{"formula": "rhenium sulfide selenide", "sg": "P2/m", "xc": "HSE", "computed band gap [eV]": 0.00, "experiment": "ReSeS (alloy, P-1): optical gap 1.39 eV (exciton peak in optical absorption)"}
{"formula": "In3Al3As2Sb4", "sg": "P3m1", "case": "at the lattice parameters of In3Al3P2Sb4", "xc": "DFT-LDA", "computed band gap [eV]": 0.00}
{"formula": "silver tungsten sulfide", "sg": "I-42m", "xc": "HSE", "computed band gap [eV]": 2.11}
{"formula": "AgGaSTe", "sg": "I212121", "xc": "DSH", "computed band gap [eV]": 1.84}
{"formula": "Nb11Fe", "sg": "Immm", "xc": "GGA-PBEsol", "computed band gap [eV]": 0.00}
{"formula": "NaInSe2", "sg": "I-42d", "xc": "HSE", "computed band gap [eV]": 2.38}
{"formula": "In2AlP2As", "sg": "P3m1", "case": "+0.5% biaxial strain in the (0001) plane", "xc": "RS-DDH", "computed band gap [eV]": 1.54}
{"formula": "AsSeCl", "sg": "P3m1", "case": "under biaxial strain of -1.5% in the (0001) plane", "xc": "revM11", "computed band gap [eV]": 6.01}